Calculated properties

L10 IrTa by PET-OMAD-S (machine-learned potential) -> V/N 15.6 Å3/atom [measured: IrTa (Pmma): volume = 15.47 Å³/atom (diffraction)]
O5PbTi2 (space group #59), at 6 GPa by optB88-vdW -> theoretical lowest direct bandgap 1.870 eV
rock-salt scandium monoselenide (space group #225) by LDA -> V/N 19.1 Å3/atom [measured: volume = 20.09 Å³/atom (diffraction)]
AlCaPt2Ti (space group #119) by HSE06 -> lowest Γ-point phonon frequency excluding acoustic modes (imaginary reported as negative) 106.0 1/cm
Sc2ZnAl3 (space group Pmm2) by GAM -> E_form -0.33 eV per atom
ClIPb (space group #156) by r2SCAN+rVV10 -> volumetric mass density 5.660 g/cc, ⟨dNN⟩ 3.023 Å, a-axis lattice constant 4.461 Å, c 6.293 Å, average of the 6 shortest interatomic distances from the Pb site 3.073 Å
TaHfC2 (space group R3m) by optB86b-vdW -> V/N 12.0 Å3/atom
C4HfSi3 (space group #115) by HSE06 -> theoretical lowest direct bandgap 1.752 eV
TiNbVW (space group F-43m), at 3 GPa by PBEsol (remark: without LO-TO splitting) -> highest Γ-point phonon frequency 248 1/cm
BiBrIPTe2 (space group #6) by PET-OMat-S+D3(BJ) (machine-learned potential) -> V/N 31.8 Å3/atom
Ge2N2O (space group #139) by rSCAN -> DOS within ~0.2 eV of EF 0.078 states/eV per atom
MoO6TaV2 (space group #146), at 2.5 GPa by HSE06 (remark: doubtful) -> magnetic moment 0.30 μ_B/atom
GePbSe2Sn2Te2 (space group #6), +0.8% biaxial strain in the (001) plane by HSE06 -> theoretical VBM–CBM gap 0.68 eV
LaMn2Ga2 (space group I4/mmm) by r2SCAN (remark: not the ground state) -> V/N 20.6 Å3/atom
BeHgMgSe3 (space group Imm2) by r2SCAN-L -> directionally averaged hole effective mass (harmonic mean) 0.364 m₀
NbNi2 (space group #69) by HSE06 -> V/N 12.9 Å3/atom